First-principles data

We ran r2SCAN on tetragonal Mg$_2$NiRhAs$_2$ (P$\bar{4}$m2) and found that its modulus of elasticity in shear is 35 GPa and its E is 94 GPa.

We ran an estimate of Ce³⁺'s light (PBEsol ΔSCF and a learned potential's force constants) on orthorhombic CaAl$_2$S$_4$ (Fddd) and found that its estimated ΔE$_{Stokes}$(Ce³⁺) is 0.18 eV and its predicted full width at half maximum of each of the two Ce³⁺ emission sub-bands at 300 K is 170 meV.

When MgIn8 (I4/mmm) is calculated with LDA, the magnetization M is 0.00 Bohr magnetons per atom.

We ran r2SCANh on monoclinic Ca$_{11}$ZrC$_{24}$ (C2/m) and found that its calculated E$_{gap}$ with SO coupling is 1.14 eV.